Calculated properties

IrPTe [P213] by hybrid DFT (HSE06) => calculated direct gap Eg,dir 2.279 eV, hole effective mass (harmonic mean over directions) 0.310 m0, G_Hill 119.7 GPa, aggregate Young's modulus Y (VRH) 293.1 GPa, elastic modulus C11 385.6 GPa, elastic modulus C12 73.55 GPa
GeS [P3m1], +1% biaxial strain in the (0001) plane by r2SCAN+rVV10 => relative change in the (0001) interplanar spacing -1.141 %
Mn₂RuC₆As₆ [P3̄1m] by DFT (PBEsol) => G_Hill 4.47 GPa, aggregate Young's modulus Y (VRH) 12.55 GPa, elastic modulus C11 37.71 GPa, elastic modulus C12 23.88 GPa, elastic modulus C13 15.36 GPa, elastic modulus C33 23.25 GPa
Li₂O (lithia) [P4₂/mnm], ε_biax = -3.6% in the (110) plane by PET-OMat-S (machine-learned potential) => atomic volume 9 Å^3/atom [experiment: unstrained Li2O (Fm-3m): volume = 8.19 Å³/atom (diffraction)]